We ran MACE-MPA-0 (machine-learned potential) on Mn3FeV2Al2 (Fmmm) and found that its bulk modulus B0 is 178 GPa.
When Cr3Pt (Pm-3m) is calculated with r2SCAN, the bulk modulus B0 is 284 GPa.
When MoNi5 (Cmmm) is calculated with SevenNet-0 (machine-learned potential), the bulk modulus B0 is 228 GPa.
We ran PET-OMat-S (machine-learned potential) on HfRh6Ga (P4/mmm) and found that its bulk modulus B0 is 207 GPa.
When Sc2LuMg3N3O3 (C2/m) is calculated with PBEsol, the bulk modulus B0 is 177 GPa.
When In4Pb (P-3m1) is calculated with PBEsol, the bulk modulus B0 is 44 GPa.
We ran PET-OMat-S (machine-learned potential) on BiYTe (P4/nmm) and found that its bulk modulus B0 is 52 GPa.
When CoPSe (P2_13) is calculated with PET-OMAD-S (machine-learned potential), the bulk modulus B0 is 146 GPa.
When TaLaSr2O6 (R-3) is calculated with r2SCAN, the bulk modulus B0 is 130 GPa.
We ran PBEsol on Al4Cu3La2Mg (P-4m2) and found that its bulk modulus B0 is 80 GPa.
When Al5Cu2Ta (I4/mmm) (under 6 GPa) is calculated with EAM (force field), the bulk modulus B0 is 125 GPa.
We ran SevenNet-l3i5 (machine-learned potential) on Sn2ZrHfO8 (Pm) and found that its bulk modulus B0 is 129 GPa.
We ran MACE-MPA-0 (machine-learned potential) on AlScAg2STe3 (P1) and found that its bulk modulus B0 is 35 GPa.
We ran PBEsol on MnTe (F-43m) (remark: not the ground state) and found that its bulk modulus B0 is 32 GPa. In experiments on MnTe (F-43m), the bulk modulus is 37 GPa (film, from Brillouin-scattering elastic constants).
We ran MACE-MPA-0 (machine-learned potential) on Ni2CoRuSi8 (R-3m) and found that its bulk modulus B0 is 168 GPa.
We ran PBEsol on NbP (Pnma) and found that its bulk modulus B0 is 201 GPa. As measured, NbP (I41md) has a bulk modulus of 207 GPa (synchrotron XRD in a diamond anvil cell).
When Ir3Ta (I4/mmm) is calculated with HSE06, the bulk modulus B0 is 359 GPa.
When Ga6NiSr (P4/mmm) is calculated with r2SCAN, the bulk modulus B0 is 76 GPa.
We ran r2SCAN on BiInLiCs (R3m) and found that its bulk modulus B0 is 17 GPa.
We ran SevenNet-l3i5 (machine-learned potential) on Ni7Ti (P-6m2) and found that its bulk modulus B0 is 194 GPa.
When Cu7W (Fm-3m) is calculated with PET-OMat-S (machine-learned potential), the bulk modulus B0 is 155 GPa.
We ran MACE-MPA-0 (machine-learned potential) on Zr2LaNaO6 (Pmn2_1) and found that its bulk modulus B0 is 138 GPa.
We ran r2SCAN on CoNaRb2H6 (P-3m1) and found that its bulk modulus B0 is 14 GPa.
When PdPt6Fe (I4/mmm) is calculated with MACE-MPA-0 (machine-learned potential), the bulk modulus B0 is 236 GPa.
When ScTlF6 (R-3) is calculated with r2SCAN, the bulk modulus B0 is 18 GPa.
We ran PBEsol on Ga2CdGeAs4 (I-42m) (in the unit cell of CdGa2SnAs4) and found that its bulk modulus B0 is 50 GPa.
When Fe3CrS6 (R-3) is calculated with MACE-MPA-0 (machine-learned potential), the bulk modulus B0 is 44 GPa.
We ran r2SCAN on LiCd2GaTe4 (I-42m) (on the lattice of LiCd2InTe4) and found that its bulk modulus B0 is 28 GPa.
We ran r2SCAN on TlRh2Nb2Sb (I-42d) and found that its bulk modulus B0 is 166 GPa.
We ran SevenNet-0+D3(BJ) (machine-learned potential) on ZrS2I2 (P-1) and found that its bulk modulus B0 is 22 GPa.
We ran CHGNet 0.3.0 (machine-learned potential) on ZnOsSr2O6 (C2/m) and found that its bulk modulus B0 is 128 GPa.
When Cd6SSe2Te3 (Pmm2) is calculated with PET-OMAD-S (machine-learned potential), the bulk modulus B0 is 46 GPa.